First-principles data

1. ZrPdIn (space group Cmcm, no. 63): MACE-MPA-0 (machine-learned potential) bulk modulus 96 GPa
2. BaFeO3 (space group Pm-3m, no. 221): BEEF-vdW total magnetic moment per atom 0.72 Bohr magnetons per atom; vs lab value: saturation moment per atom 0.7 μB (cubic perovskite, powder, in a saturating field, magnetisation)
3. Sr2MgNSb (space group P4/mmm, no. 123): DFT-PBEsol (remark: doubtful: the cell and its end members may not have kept one structure) enthalpy of mixing ΔH_mix from the Pm-3m end members Sr3NSb and Mg3NSb 18.45 meV/atom
4. HfTiMoAu (space group P4mm, no. 99): MACE-MPA-0 (machine-learned potential) volume 17.6 A^3/atom
5. HgIn4Sb4S (space group R3m, no. 160): DFT-r2SCAN lowest zone-centre optic mode frequency (negative when imaginary) 10.64 cm⁻¹
6. ordered BaSe0.25Te0.75 (space group Pmmm, no. 47): BLYP (remark: doubtful) electron effective mass 0.41 m_e
7. MgCrO4 (space group Cmcm): PET-OMAD-S (machine-learned potential) volume 12.1 A^3/atom; vs lab value: volume 11.78 Å³/atom (diffraction)
8. Sc2InAl3N6 (space group P-3m1, no. 164): DFT-PBEsol long-wavelength index of refraction (isotropic average) 2.792
9. Hf4NiAl (space group I422, no. 97): DFT-PBEsol bulk modulus 128 GPa
10. Ba2InO3F (space group P4/nmm, no. 129): DFT-HSE06 computed minimum direct band gap 4.465 eV
11. wolframite-type NiMoO4, -1.2% [100] uniaxial strain: PET-OMat-S (machine-learned potential) (remark: not the ground state; without LO-TO splitting) top zone-centre optical mode 808 cm⁻¹; vs lab value: unstrained NiMoO4 (P2/c): highest zone-centre phonon 852 cm⁻¹ (polycrystal, 295 K, Raman spectroscopy)
12. Li2SrI4 (space group C2/m): LC-ωPBE lowest zone-centre optic mode frequency (negative when imaginary) 30.50 cm⁻¹
13. VIr5 (space group Cmmm, no. 65): DFT-r2SCAN calculated density 20.07 g/cm³, ⟨d_NN⟩ 2.663 angstrom, unit cell dimension a 3.821 angstrom, b lattice parameter 11.43 angstrom, c 3.834 angstrom, average nearest-neighbor distance at the 12-coordinate V site 2.682 angstrom
14. Ti2VSi2 (space group P4/mbm, no. 127), -0.5% [110] uniaxial strain: DFT-r2SCAN volume 14.4 A^3/atom
15. Ta4FeCo (space group I422, no. 97): EAM (force field) (remark: without LO-TO splitting) top zone-centre optical mode 303 cm⁻¹
16. Y2Sc6C (space group Fm-3m, no. 225): SevenNet-0 (machine-learned potential) (remark: without LO-TO splitting) top zone-centre optical mode 331 cm⁻¹
17. antiperovskite La3AlN: MACE-MPA-0 (machine-learned potential) heat of formation -0.79 eV/atom
18. SiBr4 (space group I-42m, no. 121), external pressure of 2 GPa: r2SCAN+rVV10 computed minimum direct band gap 4.473 eV
19. Ga3In2N4Sb (space group Imm2): DFT-r2SCAN calculated density 6.032 g/cm³, ⟨d_NN⟩ 2.074 angstrom, unit cell dimension a 3.236 angstrom, b lattice parameter 3.305 angstrom, c 31.74 angstrom, average nearest-neighbor distance at the 4-coordinate N site 2.033 angstrom
20. ordered Cd0.75Hg0.25SbAs (space group R3m, no. 160), (0001) biaxial strain, ε = +3%: DFT-r2SCAN (remark: doubtful) E_strained − E_unstrained 10.43 meV/atom
21. Heusler TiAu2In: DFT (LDA) volume 17.2 A^3/atom; vs lab value: volume 17.38 Å³/atom (diffraction)
22. Hf3Ti2In (space group Cmmm, no. 65), external pressure of 1.5 GPa: DFT-r2SCAN maximum first-shell bond length around titanium 3.159 angstrom, ΔV/V -1.336 %
23. ordered Mg0.6Zn0.2Cd0.2 (space group Cm, no. 8): rev-vdW-DF2 (remark: doubtful: it includes the strain energy of another functional's geometry) enthalpy of mixing ΔH_mix from the Immm end members Mg3Zn2 and Mg3Cd2 8.736 meV/atom
24. Mg6SSe5 (space group C2/m): DFT-PBEsol (remark: doubtful) electron effective mass 0.29 m_e